First-principles data

Compound	Space group	Functional	Average volume per atom [Å3/atom]	measured
Sr4Zn4Bi3AsF4	I4mm, #107	r2SCAN meta-GGA	21.9	-
Mg2SiO4	Fddd, #70	HSE06 hybrid DFT	10.4	Mg2SiO4 (Pnma): volume = 10.37 Å³/atom (298 K, diffraction)
MgHfNiZn	F-43m	GGA-PBEsol	15.5	-
ZrNb3C3	R3m, #160	r2SCAN meta-GGA	13.0	-
K2Cd2STeSe	Cm, #8	r2SCAN meta-GGA	31.7	-
MgCd3Ge2	Pn-3m, #224	r2SCAN meta-GGA	22.7	-
La2ZnPtO6	P21/c	r2SCAN meta-GGA	12.6	-
In2Ga2Se3Te	Pm, #6	vdW-DF	33.0	-
CoNiSnSb	Pmma, #51	HSE06 hybrid DFT	16.6	-
Ba8Ag2AsP	C2/m, #12	r2SCAN meta-GGA	51.8	-
RbYTlInI6	R3, #146	HSE06 hybrid DFT	49.6	-
La2PtN2	Fmmm, #69	vdW-DF3-opt2	17.7	-
Zn2Hg3SeTe4	C2, #5	PET-OMat-S+D3(BJ) (machine-learned potential)	30.9	-
LaY5Sb3As3	Cm, #8	GGA-PBEsol	26.9	-
CaMg5Ag2	Immm	GGA-PBEsol	22.6	-
AuI	C2/m, #12	rVV10	35.8	AuI (P42/ncm): volume = 32.48 Å³/atom (diffraction)
NaLa2TlSe4	P2/m, #10	GGA-PBEsol	29.6	-
MgHfAs	Fmmm	GGA-PBEsol	19.7	-
CuAl8	I4/mmm, #139	r2SCAN meta-GGA	15.4	-
BaSrTlInI6	R3, #146	GGA-PBEsol	47.2	-
LaYPt2	Amm2, #38	r2SCAN+D3(BJ)-ATM	23.4	-
LaRu2In2B	P4/mmm, #123	PET-MAD-S 1.6 (machine-learned potential)	18.5	-
Yb3LuO4Cl4	Pm, #6	rev-vdW-DF2	18.2	-
AgLaO2	R-3m, #166	SevenNet-0 (machine-learned potential)	19.8	-